Computed values

Task: estimate the rSCAN result for intermetallic RhCo in P-6m2, #187 ((10-10) plane strained biaxially by -2.4%).
Answer: calculated energy gap 0.00 eV

Experiment gives GaAs0.5Sb0.5 (alloy, F-43m) a band gap of 0.81 eV.
Q: What does HSE06 give for Ga2AsSb in P-4m2?
A: The calculated energy gap is 0.61 eV.

Q: What does PBE give for Zn2SnSe2Te in P3m1 (at 1.5 GPa)?
A: The calculated energy gap is 0.21 eV.

Task: estimate the GFN1-xTB (tight binding) result for the zirconium titanium oxide ZrTi3O8 in P2/m, #10 (-3% (010) biaxial strain, out-of-plane dimension fixed).
Answer: calculated energy gap 1.53 eV

Task: estimate the HSE06@PBE result for the sodium yttrium fluoride NaYF4 in R-3m, #166.
Answer: calculated energy gap 9.29 eV

Measurements on SnO2 (phase not stated) find a band gap of 3.5 eV (approximate value, undoped n-type).
Task: estimate the B3LYP result for the tin oxide SnO2 in P4_2/nmc, #137.
Answer: calculated energy gap 2.87 eV

Q: What does PBEsol give for Pd3Co3Si2Ge in Pm, #6 ([001], [010] shear strain component = +2.25%)?
A: The calculated energy gap is 0.00 eV.

Task: estimate the rev-vdW-DF2 result for AlP2N3 in C2/m, #12 ((001) plane strained biaxially by -1%).
Answer: calculated energy gap 0.00 eV

In the lab, unstrained TiAl (P4/mmm) shows a band gap of 0 eV (metallic, no gap).
Task: estimate the RPBE result for intermetallic TiAl in P4/nmm, #129 (ε_[110] = +3%, uniaxial).
Answer: calculated energy gap 0.00 eV

Experiment gives ZnS (P63mc) a band gap of 3.85 eV (4H).
Q: What does GLLB-SC give for 4H-ZnS in P63mc?
A: The calculated energy gap is 3.69 eV.

Task: estimate the HSE06 result for LaCuS2 in P21/c (-2% uniaxial strain along [010]).
Answer: calculated energy gap 2.29 eV

Task: estimate the PBE result for the tungsten iridium oxide WIr3O8 in C2/m, #12 ((100) plane strained biaxially by +1.5%).
Answer: calculated energy gap 0.00 eV

Task: estimate the HSE06@PBE result for LaYNb2O8 in C2 (+2.25% shear strain between [001] and [010]).
Answer: calculated energy gap 5.73 eV

Task: estimate the HSE03 result for K2CuSbI6 in Fm-3m.
Answer: calculated energy gap 0.45 eV

Task: estimate the PBE+U result for the europium zirconium carbide EuZrC4 in C2/m, #12.
Answer: calculated energy gap 0.00 eV

Q: What does r2SCAN give for the barium niobium lead oxide Ba2NbPbO6 in Amm2, #38?
A: The calculated energy gap is 0.00 eV.